Calculated properties

According to r2SCAN, ScHf$_3$C$_2$S$_2$ (space group P3m1, trigonal) has a volume of 15 Å³/atom. At the r2SCAN+D4 level, CuInSiS4 (space group I-4) shows a volume of 21 Å³/atom. At the PET-OMat-S (machine-learned potential) level, TaTiMo$_2$ (space group Cmmm, orthorhombic) shows a volume of 16 Å³/atom. According to r2SCAN, Au$_2$Cd$_3$ (space group P$\bar{3}$m1, trigonal) has a volume of 21 Å³/atom. According to PET-OMat-S (machine-learned potential), BaGa$_4$Zn$_3$ (space group P4/mmm, tetragonal) has a volume of 21 Å³/atom. At the PET-OMAD-S (machine-learned potential) level, Ba2Al3Si (space group P-6m2) shows a volume of 29 Å³/atom. At the LDA level, Mg$_5$ZnTeS$_2$Se$_3$ (space group P1, triclinic) shows a volume of 25 Å³/atom. According to rVV10, CoC2N2S2 (space group C2/m) (remark: doubtful) has a volume of 15 Å³/atom. Experimentally, CoC2N2S2 (C2/m) has a volume of 16.55 Å³/atom (2 K, diffraction). At the PBEsol level, KNaTeBr$_4$Cl$_2$ (space group C2, monoclinic) shows a volume of 34 Å³/atom. According to r2SCAN, Zr$_6$PtAl$_2$ (space group P$\bar{6}$2m, hexagonal) has a volume of 21 Å³/atom. At the r2SCAN level, Rb3KPo2 (space group P-4m2) shows a volume of 54 Å³/atom. According to r2SCAN, In$_4$Al$_4$P$_3$As$_5$ (space group Cm, monoclinic) has a volume of 24 Å³/atom. According to r2SCAN, Ru2Co3 (space group C2/m) (remark: doubtful) has a volume of 12 Å³/atom. According to SevenNet-0 (machine-learned potential), Ga$_2$Al$_2$B$_3$P$_7$ (space group Imm2, orthorhombic) has a volume of 16 Å³/atom. At the PET-MAD-S 1.6 (machine-learned potential) level, Be2Zn3S5 (space group R3m) shows a volume of 18 Å³/atom. At the PBEsol level, Al$_2$B$_3$N$_5$ (space group Imm2, orthorhombic) (9 GPa) shows a volume of 7 Å³/atom. At the r2SCAN+D3(BJ)-ATM level, Ti$_2$NbN$_3$ (space group Immm, orthorhombic) shows a volume of 10 Å³/atom. According to r2SCAN, InAl$_4$As$_4$Sb (space group R3m, rhombohedral) has a volume of 25 Å³/atom. According to HSE06, Ta2InC (space group R3m) has a volume of 15 Å³/atom. At the r2SCAN level, Ga3AlPAs3 (space group R3m) (at 6 GPa) shows a volume of 21 Å³/atom. At the PET-MAD-S 1.6 (machine-learned potential) level, Au$_2$GeSSe$_2$ (space group Imm2, orthorhombic) shows a volume of 24 Å³/atom. At the PBEsol level, Ti$_2$Mo$_2$C$_3$ (space group C2/m, monoclinic) ((001) plane strained biaxially by +1.5%) shows a volume of 11 Å³/atom. At the MS-PBEl level, NaLiCs$_2$S$_2$ (space group C2/m, monoclinic) shows a volume of 36 Å³/atom. At the r2SCAN level, AuCd$_5$ (space group P$\bar{6}$2m, hexagonal) shows a volume of 20 Å³/atom. According to PBEsol, Ta$_2$O$_5$ (space group Cmmm, orthorhombic) ((010) plane strained biaxially by +2.4%) has a volume of 14 Å³/atom. Experimentally, unstrained Ta2O5 (Pmmm) has a volume of 12.73 Å³/atom (diffraction). According to PBEsol, Ge$_4$AsP$_3$ (space group I4mm, tetragonal) (9 GPa) has a volume of 17 Å³/atom. At the LDA level, Ga$_2$S$_2$Te (space group I4$_1$md, tetragonal) shows a volume of 24 Å³/atom. According to r2SCAN+D3(BJ), ZrSnSe$_4$ (space group P$\bar{1}$, triclinic) has a volume of 26 Å³/atom. According to PBEsol, Be$_2$CdZnS$_4$ (space group P3m1, trigonal) has a volume of 18 Å³/atom. According to r2SCAN+rVV10, SO$_2$ (space group Aea2, orthorhombic) has a volume of 17 Å³/atom. In the lab, it shows a volume of 18.45 Å³/atom (143 K, diffraction). According to PBEsol, Sr$_2$AlTaO$_6$ (space group P4/mmm, tetragonal) has a volume of 12 Å³/atom. According to HSE06, Zr$_2$PdSb$_3$ (space group P$\bar{4}$m2, tetragonal) ((001) plane strained biaxially by +1.5%) has a volume of 23 Å³/atom.